When Th3Sb4 (I-43d) is measured, the volume is 29.51 Å³/atom (diffraction). We ran r²SCAN+rVV10 on Th3P4-type Th₃Sb₄ and found that its average volume per atom is 30 A^3/atom. When In3Te4 in R-3m is calculated with optB88-vdW, the average volume per atom is 32 A^3/atom. When La₄AuCl₃ in R3̄m is calculated with r²SCAN+rVV10, the average volume per atom is 26 A^3/atom. When YUTe₆ in Amm2 is calculated with r²SCAN+rVV10, the average volume per atom is 30 A^3/atom. When PbGe4O9 (P321) is measured, the volume is 12.78 Å³/atom (diffraction). We ran DFT-r2SCAN on α-PbGe₄O₉ and found that its average volume per atom is 13 A^3/atom. When AlB2-type CaGa₂ is calculated with DFT-r2SCAN, the average volume per atom is 23 A^3/atom. We ran DFT-r2SCAN on Hf₃₆RhSn₁₈P₁₇ in P3̄m1 and found that its average volume per atom is 21 A^3/atom. We ran DFT-HSE06 on MgSnN₂ in I4₁/amd and found that its average volume per atom is 11 A^3/atom. When La2AgAl3 in R-3m is calculated with DFT-r2SCAN, the average volume per atom is 22 A^3/atom. We ran r²SCAN+rVV10 on NaScSnO4 in Pmc21 and found that its average volume per atom is 12 A^3/atom. Experiment gives Cd2GeO4 (Pnma) a volume of 13.54 Å³/atom (diffraction). When Cd₂GeO₄ in R3̄ is calculated with DFT-r2SCAN, the average volume per atom is 15 A^3/atom. Experiment gives TaON (P21/c) a volume of 10.76 Å³/atom (diffraction). We ran r²SCAN+rVV10 on TaON in I4₁md and found that its average volume per atom is 13 A^3/atom. When Cu₄In₃AlSe₈ in P1 is calculated with r²SCAN+rVV10, the average volume per atom is 23 A^3/atom. We ran r²SCAN+rVV10 on La₅Ga₂Bi in I4/mcm and found that its average volume per atom is 31 A^3/atom. In experiments on BaB6 (Pm-3m), the volume is 11.11 Å³/atom (diffraction). When BaB₆ in Pm3̄m is calculated with DFT-r2SCAN, the average volume per atom is 11 A^3/atom. We ran DFT (LDA) on La₄TeS₃ in R3̄m and found that its average volume per atom is 26 A^3/atom. We ran DFT-r2SCAN on ErIrSn in P6̄2m and found that its average volume per atom is 21 A^3/atom. We ran DFT-r2SCAN on CrFe₃B₂ in Fmm2 and found that its average volume per atom is 9 A^3/atom. When SmZrPt₆ in P4/mmm is calculated with DFT-r2SCAN, the average volume per atom is 17 A^3/atom. We ran DFT-r2SCAN on MnNi6Al in Fm-3m and found that its average volume per atom is 11 A^3/atom. When telluronevskite (Bi₃TeSe₂) in P3̄m1 is calculated with DFT-HSE06, the average volume per atom is 33 A^3/atom. We ran r²SCAN+rVV10 on Ag₂HgSiSe₄ in I4̄2m and found that its average volume per atom is 25 A^3/atom. We ran DFT-r2SCAN on TiPt7 in Fm-3m and found that its average volume per atom is 15 A^3/atom. Measurements on CuAsS (Pnma) find a volume of 19.37 Å³/atom (diffraction). When lautite (CuAsS) in Pnma is calculated with DFT-r2SCAN, the average volume per atom is 19 A^3/atom.